DFT results

- ordered NaTa$_{0.5}$Nb$_{0.5}$O$_{3}$ (space group P4/mmm, tetragonal): PBE (remark: doubtful) mean electron effective mass 0.39 electron masses
- PbSi$_{5}$C$_{3}$Ge$_{3}$ (space group P3m1, trigonal), +1.5% uniaxial strain along [1-100]: GFN1-xTB (tight binding) volume 17.8 Å³ per atom
- YLuTa$_{2}$O$_{8}$ (space group C2, monoclinic), +3% uniaxial strain along [010], other dimensions held: mBJ computed band gap 5.33 eV
- BeHg2Zn (space group P21), -0.5% uniaxial strain along [001]: PBEsol volume 17.7 Å³ per atom
- KHF$_{2}$ (space group I4/mcm, tetragonal), -0.75% uniaxial strain along [100]: HSE06@PBE computed smallest direct gap 9.816 eV
- β-Ge$_{3}$N$_{4}$, -1.5% biaxial strain in the (0001) plane: PBE volume 12.6 Å³ per atom
- Au3In4Sn2 (space group P-3m1), P-3m1 order with 67% unlike pairs: TPSS computed band gap 0.00 eV
- TiWO$_{5}$ (space group Pm, monoclinic), -3.6% uniaxial strain along [001], other dimensions held: PBEsol energy relative to the unstrained cell 12.06 meV/atom, uniaxial stress, positive in tension -9.211 GPa
- Pb$_{2}$HgSn$_{2}$Te$_{5}$ (space group P4mm, tetragonal), +1% biaxial strain in the (001) plane: r2SCAN lattice constant c 16.02 Å, density 7.655 g/cm³, mean distance to the nearest neighbour 3.107 Å, shortest distance from Hg to its first shell of neighbours 2.898 Å, longest distance from Hg to its first shell of neighbours 3.200 Å, strain normal to the (001) plane -0.242 %
- ordered Hg$_{0.25}$Zn$_{0.75}$S$_{0.75}$Se$_{0.25}$ (space group P3m1, trigonal): mBJ mean electron effective mass 0.25 electron masses
- HfOS (space group P213), -0.75% biaxial strain in the (001) plane: PBE0@PBE computed band gap 4.72 eV
- Zr3TiS4Se4 (space group P3m1): PET-MAD-S 1.6+D3(BJ) (machine-learned potential) elastic constant C44 10.08 GPa
- Nb (space group Im-3m): PBE density of states within about 0.2 eV of the Fermi level 1.532 states/eV per atom, mean Fermi velocity 5.530 10⁵ m/s, shear modulus (Hill average) 31.52 GPa, Young's modulus (Hill average) 89.12 GPa, elastic constant C11 252.2 GPa, elastic constant C12 131.8 GPa [experimental value: shear modulus 37.5 GPa (bcc, polycrystal, 298 K), Young's modulus 110 GPa (bcc), C11 247 GPa (bcc), C12 134.5 GPa (bcc, single crystal, 300 K)]
- Ba2TiTaO6 (space group P4/mmm): PET-OMat-S (machine-learned potential) volume 13.7 Å³ per atom
- Hf$_{2}$VSe$_{6}$ (space group P$\bar{3}$m1, trigonal): rev-vdW-DF2 (remark: doubtful) density of states within about 0.2 eV of the Fermi level 0.501 states/eV per atom
- Ta$_{2}$VN$_{3}$ (space group R32, rhombohedral): LDA elastic constant C44 264.6 GPa, Poisson's ratio (Hill average) 0.222, longitudinal speed of sound in a polycrystal 7.466 km/s, transverse speed of sound in a polycrystal 4.465 km/s, elastic Debye temperature 688.4 K
- MgScAlO$_{4}$ (space group R3m, rhombohedral): RPBE computed band gap 4.40 eV
- hexagonal close-packed Re: PBE density of states within about 0.2 eV of the Fermi level 0.848 states/eV per atom, mean Fermi velocity 5.536 10⁵ m/s
- ZnGeAs$_{2}$ (space group R3m, rhombohedral): SevenNet-0 (machine-learned potential) bulk modulus 51 GPa
- Ba$_{2}$LiAlO$_{4}$ (space group P4/mmm, tetragonal): PBEsol mean electron effective mass 0.41 electron masses
- NiIn$_{2}$ (space group P$\bar{3}$m1, trigonal): MACE-MPA-0 (machine-learned potential) lowest optical phonon at the zone centre (negative if imaginary) 66.22 cm⁻¹
- rock-salt GaN: PBEsol computed band gap 0.52 eV [experimental value: GaN (2H, P63mc): band gap 3.44 eV (direct)]
- Sr$_{3}$HfZr$_{2}$O$_{9}$ (space group P4/mmm, tetragonal): SevenNet-0 (machine-learned potential) volume 14.6 Å³ per atom
- HfVSe4 (space group Pc), +1.5% biaxial strain in the (001) plane: PBEsol lattice constant a 6.357 Å, lattice constant b 6.346 Å, lattice constant c 6.512 Å, density 6.921 g/cm³, mean distance to the nearest neighbour 2.459 Å, shortest distance from Se to its first shell of neighbours 2.373 Å
- ordered GaP$_{0.25}$As$_{0.75}$ (space group Amm2, orthorhombic), +3% biaxial strain in the (001) plane: PBEsol computed band gap 0.26 eV [experimental value: GaP0.25As0.75 (alloy, F-43m): band gap 1.72 eV (film, photoluminescence)]
- Ba$_{2}$ZrSnO$_{6}$ (space group P4/mmm, tetragonal), +3% uniaxial strain along [001], other dimensions held: PBEsol mean electron effective mass 0.30 electron masses
- ordered SrTi$_{0.5}$Zr$_{0.5}$O$_{3}$ (space group P4/mmm, tetragonal): SevenNet-0 (machine-learned potential) formation energy -3.19 eV per atom
- Zr$_{2}$MoRh$_{3}$ (space group R$\bar{3}$m, rhombohedral), -3% biaxial strain in the (0001) plane: PBEsol density of states within about 0.2 eV of the Fermi level 0.818 states/eV per atom
- CuZn$_{4}$O$_{5}$ (space group R3m, rhombohedral): MACE-MPA-0 (machine-learned potential) lowest optical phonon at the zone centre (negative if imaginary) 46.15 cm⁻¹
- ordered Cd$_{0.5}$Hg$_{0.5}$Te (space group P4/mmm, tetragonal): LDA lattice constant a 4.211 Å, lattice constant c 5.949 Å, density 8.947 g/cm³, mean distance to the nearest neighbour 2.974 Å, shortest distance from Cd to its first shell of neighbours 2.974 Å, longest distance from Cd to its first shell of neighbours 2.977 Å
- NaLi2CuHfSe4 (space group P-42m): PET-OMat-S (machine-learned potential) shear modulus (Hill average) 7.29 GPa, Young's modulus (Hill average) 19.92 GPa, elastic constant C11 42.56 GPa, elastic constant C12 12.99 GPa, elastic constant C13 15.13 GPa, elastic constant C33 53.01 GPa
- Co3Ru3MoTa (space group P4mm): PBEsol density of states within about 0.2 eV of the Fermi level 0.876 states/eV per atom